First-principles data

## L12 Pt₃Ag in Pm3̄m
EAM (force field) results
atomic volume: 15.1 Å^3/atom
measured: volume = 14.83 Å³/atom (diffraction)

## Pb₆S₅Se in P3̄m1
DFT-PBE results
remark: doubtful
electron effective mass m*: 0.15 m₀

## orthorhombic NiGe in Pnma
DFT-PBEsol results
compression modulus: 156 GPa

## MnFePdNi₅ in Immm, +1.2% biaxial strain in the (010) plane
MACE-MPA-0 (machine-learned potential) results
atomic volume: 12.2 Å^3/atom

## SnGeS2Se2, sheet
MS2 results
calculated band gap: 0.56 eV

## HfZrV2O8 in Pm
DFT-r2SCAN results
remark: doubtful: it includes the strain energy of another functional's geometry
ΔH_f: -3.07 eV atom⁻¹

## ordered In₀.₅Ga₀.₅N in P3m1
GFN1-xTB (tight binding) results
atomic volume: 15.0 Å^3/atom

## Nowotny–Juza LiZnP, +1% uniaxial strain along [001]
GW (G0W0@PBE) results
calculated band gap: 1.73 eV
measured: unstrained LiZnP (F-43m): band gap = 2.04 eV (direct)

## ordered Ge₀.₅Si₀.₅O₂ in P2₁, +0.5% uniaxial strain along [100]
DFT-r2SCAN results
a: 4.975 Å
lattice parameter b: 8.375 Å
unit-cell edge length c: 5.097 Å
density ρ: 2.948 g/cm3
avg. NN distance r_NN: 1.632 Å
shortest bond length from Ge to its first coordination sphere: 1.720 Å

## stannite-type Cu₂ZnSnSe₄
DFT-PBE results
atomic volume: 24.0 Å^3/atom
measured: volume = 22.93 Å³/atom (diffraction)

## Ge3Si3N8 in R3, -4.5% biaxial strain in the (0001) plane, other dimensions held
PBE0@PBE results
calculated band gap: 5.88 eV

## InAlN2 in P3m1
GW (G0W0@LDA) results
calculated minimum direct band gap: 1.856 eV
measured: Al0.5In0.5N (alloy, wurtzite, P63mc): optical gap = 2.56 eV (film, sputtered on sapphire, degenerate n-type 10^20-10^21 cm-3, Burstein-Moss shifted)

## YSc₂InN₄ in R3m, -1.2% biaxial strain in the (0001) plane
DFT (LDA) results
calculated minimum direct band gap: 1.345 eV

## stishovite (SiO₂)
PBEsol+D3(BJ) results
calculated minimum direct band gap: 5.361 eV
measured: optical gap = 8.75 eV (single crystal, 290 K, optical absorption threshold)

## LuScSi₂O₇ in C2
DFT-PBE results
remark: doubtful: it includes the strain energy of another functional's geometry
ΔH_f: -3.13 eV atom⁻¹

## Ta₂W₂C₃N in Fmm2, -1.5% biaxial strain in the (001) plane
DFT-PBE results
a: 5.649 Å
lattice parameter b: 5.837 Å
unit-cell edge length c: 10.37 Å
density ρ: 15.15 g/cm3
avg. NN distance r_NN: 2.195 Å
shortest bond length from N to its first coordination sphere: 2.210 Å

## ordered W₀.₇₅Mo₀.₂₅Se₂ in Imm2, +0.5% biaxial strain in the (001) plane
r2SCAN+rVV10 results
calculated minimum direct band gap: 1.322 eV

## TiAgGa₂ in P4/mmm
DFT-PBEsol results
atomic volume: 15.6 Å^3/atom

## VMo₃S₆Se₂ in Pm
PBE+D3(BJ) results
atomic volume: 17.6 Å^3/atom

## CdS in P63mc, +1.5% biaxial strain in the (10-10) plane, other dimensions held
DFT-PBEsol results
avg. NN distance r_NN: 2.548 Å
shortest bond length from Cd to its first coordination sphere: 2.548 Å
maximum first-shell bond length around cadmium: 2.554 Å

## AlN in P6₃/mmc
PW91 results
remark: doubtful: it includes the strain energy of another functional's geometry
total energy with respect to the NaCl-type structure: 160.5 meV per atom

## wurtzite GaP in P63mc, -2% biaxial strain in the (10-10) plane
GFN1-xTB (tight binding) results
minimum optical phonon frequency ω_min at the Γ point (imaginary modes negative): 68.37 cm-1

## ordered In₀.₅Ga₀.₅S₀.₂₅Se₀.₇₅ in R3m
PET-OMAD-S+D3(BJ) (machine-learned potential) results
ΔH_f: -0.48 eV atom⁻¹

## NbWSSe₃ in P3m1, +0.5% biaxial strain in the (0001) plane
GFN1-xTB (tight binding) results
D(E) averaged from about 0.2 eV below to about 0.2 eV above E_F: 0.782 states/eV per atom
E_strain: 0.339 meV per atom
mean biaxial stress (tension positive): 0.702 GPa

## MgCdZnO₃ in P3m1, -0.5% biaxial strain in the (0001) plane
DFT-PBEsol results
minimum optical phonon frequency ω_min at the Γ point (imaginary modes negative): 30.48 cm-1

## TaGe in F4̄3m
DFT-PBE results
calculated band gap: 0.00 eV

## GePb₃C₄ in Pmm2
rev-vdW-DF2 results
D(E) averaged from about 0.2 eV below to about 0.2 eV above E_F: 0.344 states/eV per atom

## HfSiC₂ in P3m1, -1.5% biaxial strain in the (11-20) plane
DFT-PBE results
remark: without LO-TO splitting
maximum zone-center phonon frequency (no LO-TO splitting): 862 cm-1

## FeVO₄ in Cmmm
LAK results
net magnetization: 0.34 μB/atom

## zinc blende GaSb, +1% uniaxial strain along [111]
DFT-PBE results
atomic volume: 30.1 Å^3/atom

## ordered Ba₀.₅Sr₀.₅Hf₀.₅Ti₀.₅O₃ in F4̄3m
DFT-r2SCAN results
remark: without LO-TO splitting
maximum zone-center phonon frequency (no LO-TO splitting): 822 cm-1

## ordered Hf₀.₆Zr₀.₄Se₂ in P3̄m1
r2SCAN+rVV10 results
hole effective mass (harmonic mean over directions): 0.323 m₀